{"formula": "ScGe2TaO8", "sg": "#119", "xc": "r²SCAN", "volume [Å³/atom]": 11.2}
{"formula": "Ba3YSn2O9", "sg": "#164", "xc": "r²SCAN", "magnetic moment [μ_B/atom]": 0.07}
{"formula": "CaRu2Al9", "sg": "#191", "xc": "r²SCAN", "elastic constant C11 [GPa]": 229, "elastic constant C12 [GPa]": 61.7, "elastic constant C13 [GPa]": 54.7, "elastic constant C33 [GPa]": 94.6, "elastic constant C44 [GPa]": 78.2}
{"formula": "Rb2CoNp3O12", "sg": "#1", "xc": "r2SCAN+U", "cobalt electric field gradient (Vzz) [×10²¹ V/m²]": 4.95, "ηQ(Co)": 0.26, "Co quadrupolar coupling magnitude [MHz]": 50.3, "highest zero-field quadrupole resonance frequency of the Co nuclei [MHz]": 10.7}
{"formula": "Y4Ni3Ru", "sg": "#123", "xc": "r²SCAN", "width of the photon-energy range with hyperbolic dispersion [eV]": 0.00, "average interband ε₂ between 800 and 2500 nm": 33}
{"formula": "U2S3I2", "sg": "C2/m", "xc": "r2SCAN+rVV10", "ΔHf [eV/atom]": -1.46}
{"formula": "CaLa2Pd3", "sg": "#123", "xc": "r²SCAN", "volume [Å³/atom]": 23.8}
{"formula": "Y4MgZn", "sg": "#123", "xc": "r²SCAN", "remark": "metallic, and in good metals electrons carry most of the heat", "B/G ratio": 1.64, "P-wave velocity VP [km/s]": 4.39, "shear-wave speed cs [km/s]": 2.55, "mean acoustic wave velocity [km/s]": 2.83, "Debye temperature (ΘD) [K]": 277, "κ_min [W/mK]": 0.57}
{"formula": "KPbAs", "sg": "#186", "xc": "r2SCAN+rVV10", "E above hull [meV atom⁻¹]": 0.0, "cohesive energy of the solid [eV/atom]": 2.82, "ρ_calc [g/cm3]": 5.47, "DFT+SOC formation energy [eV/atom]": -0.445}
{"formula": "VW2Al", "sg": "#40", "xc": "r²SCAN", "Fermi-level density of states g(EF) in the presence of SOC [per eV per atom]": 0.39, "cohesive energy including spin-orbit coupling [eV/atom]": 6.01}
{"formula": "NiAlF5", "sg": "#71", "xc": "r2SCAN+U", "mean-field ordering temperature [K]": 14, "paramagnetic Curie–Weiss temperature [K]": -15, "bandwidth of spin-wave excitations [meV]": 3.8, "maximum spin-wave velocity [km/s]": 2.0}
{"formula": "Y3AgGeS7", "sg": "#173", "xc": "r²SCAN", "volume [Å³/atom]": 20.9}
{"formula": "C2H3N3O5SZn2", "sg": "Pnma", "xc": "HSE", "computed VBM–CBM gap [eV]": 6.50}
{"formula": "NaBaPtH3", "sg": "#194", "xc": "r²SCAN", "E above hull [meV atom⁻¹]": 30, "cohesive energy of the solid [eV/atom]": 3.18, "ρ_calc [g/cm3]": 6.05, "DFT+SOC formation energy [eV/atom]": -0.538}
{"formula": "Y4AlSe3", "sg": "#221", "xc": "r²SCAN", "aluminum electric field gradient (Vzz) [×10²¹ V/m²]": 0.00, "selenium electric field gradient (Vzz) [×10²¹ V/m²]": 4.49, "ηQ(Se)": 0.00}
{"formula": "W2Mo3", "sg": "#139", "xc": "r²SCAN", "absorption cross section per unit volume of a small sphere in water from 400 to 700 nm [μm²/μm³]": 9.2, "absorption cross section per unit volume of a small sphere in water from 700 to 1350 nm [μm²/μm³]": 5.0}
{"formula": "CsCN7", "sg": "#19", "xc": "r²SCAN", "conduction-band density-of-states effective mass [m0]": 8.8, "Nc at 300 K [cm⁻³]": 6.6e+20, "E_CB2 − E_CB1 [eV]": 0.00, "effective mass of holes [m0]": 9.3, "mdh* [m0]": 18, "effective density of states for holes at T = 300 K [cm⁻³]": 1.8e+21}
{"formula": "TlBa2AcO5", "sg": "#36", "xc": "r²SCAN", "electron m* (∥ a) [m0]": 0.48, "electron effective mass me* along the b direction [m0]": 0.51, "effective mass of electrons along the crystallographic c axis [m0]": 0.69}
{"formula": "HgZnSe2", "sg": "#31", "xc": "r2SCAN+rVV10", "a-axis hole effective mass [m0]": 0.20, "c-axis hole mass mh,c [m0]": 0.93, "effective hole mass parallel to b [m0]": 13}
{"formula": "Mn3Fe5O12", "sg": "#1", "xc": "HSE", "computed smallest direct gap [eV]": 2.24}
{"formula": "Rb4Co2S5", "sg": "#2", "xc": "r2SCAN+rVV10", "E above hull [meV atom⁻¹]": 12, "cohesive energy of the solid [eV/atom]": 3.58, "ρ_calc [g/cm3]": 3.41}
{"formula": "W2RuB2", "sg": "#58", "xc": "r²SCAN", "ρλ product along the least favorable axis [×10⁻¹⁶ Ω m²]": 20.9}
{"formula": "Ti6Ge5", "sg": "#72", "xc": "r²SCAN", "volume [Å³/atom]": 15.9, "lab value": "volume 16.00 Å³/atom (diffraction)"}
{"formula": "CdPuF5", "sg": "#15", "xc": "r2SCAN+U", "average Bader volume per Cd atom [Å^3]": 14.9, "average Bader volume per Pu atom [Å^3]": 19.0, "average Bader volume per F atom [Å^3]": 17.1}